DFT results

Calculations on cubic Sc2O3 with r2SCAN with independent particles and HSE06's gap, at 589 nm yield a double refraction at 589 nm (if that is longer than the direct-gap wavelength) of 0.000 and a refractive index n at 589 nm (below the direct band gap) of 2.01.
With HSEsol, we obtain for Ag2CuPTe4 (I-42m) a computed bandgap of 0.22 eV.
With DFT-r2SCAN, we obtain for Zr4BN (Imma) a ΔH_f of -0.91 eV atom⁻¹.
Calculations on A15 Nb3Ir with DFT-r2SCAN yield a transport spin polarization (negative if minority spins dominate) of 0.00 %, a lowest plasma frequency ω_p along any direction of 4.15 eV, a maximum plasma frequency over all directions of 4.15 eV, a bulk resistivity times mean free path, ρ_0λ of 13.9 10⁻¹⁶ Ω m², a ρ × λ (best axis) of 13.9 10⁻¹⁶ Ω m² and a worst-axis ρλ product of 13.9 10⁻¹⁶ Ω m².
With r2SCAN with the coupling to phonons, we obtain for BaCuGa intermetallic (P63/mmc) (spin-orbit: if heavy) an electronic heat capacity coefficient calculated with r2SCAN, after any correction for spin-orbit interaction of 9.53 mJ/(mol K²).
With derived from AMSET without the carriers' screening of phonons (r2SCAN's bands fitted to HSE06's, with spin-orbit coupling), and from the phonons' Boltzmann equation (r2SCAN+rVV10), we obtain for Cd3TeS2 (Fdd2) a maximum n-type thermoelectric figure of merit at 600 K (κ_L scaled from 300 K) of 0.167.
With r2SCANh, of the electrons alone, at long wavelengths, we obtain for ordered Ba0.8Sr0.2O (I4/m) a birefringence Δn of 0.004 and an index of refraction (n) of 1.916.
With r2SCAN+rVV10, we obtain for barium hafnium oxide (Ba4Hf3O10) (I4/mmm) a mass density of 7.94 g/cc, an energy above the convex hull of competing phases of 0 meV/atom and a cohesive energy of 7.01 eV atom⁻¹.
Calculations on chalcopyrite AgAlSe2 (I-42d) with HISS yield a computed E_g (HISS) of 2.79 eV and a computed smallest vertical gap relative to the band gap E_g, both from HISS of 0.00 eV. Measurements on AgAlSe2 (I-42d) find a band gap of 2.55 eV.
With DFT-HSE06, we obtain for barium nickel fluoride (BaNi2F6) (Pnma) a computed direct gap E_g^dir of 6.33 eV and a computed energy gap including spin-orbit interaction of 6.30 eV.
Calculations on Cd2OS (Pna21) with DFT-HSE06 yield a ΔH_f of -0.88 eV atom⁻¹.
Calculations on scandium oxide (Sc6O) (P-31m) with r2SCAN+rVV10, from the optical spectrum yield an ω_p,intra of 1.64 eV.
With DFT-r2SCAN, we obtain for CaNd2ZrN4 (Fmm2) (remark: 4f levels left out) a computed direct gap E_g^dir of 0.98 eV.
Calculations on the (010) surface of Ti9SnO20 (C2/m) with DFT-r2SCAN yield a surface energy of 0.66 J m-2.
With DFT-r2SCAN, we obtain for D022-TiGa3 a ΔH_f of -0.40 eV atom⁻¹.
With rev-vdW-DF2, we obtain for CdGa4Sb4Se (Imm2) a magnetic moment per atom of 0.00 μB per atom.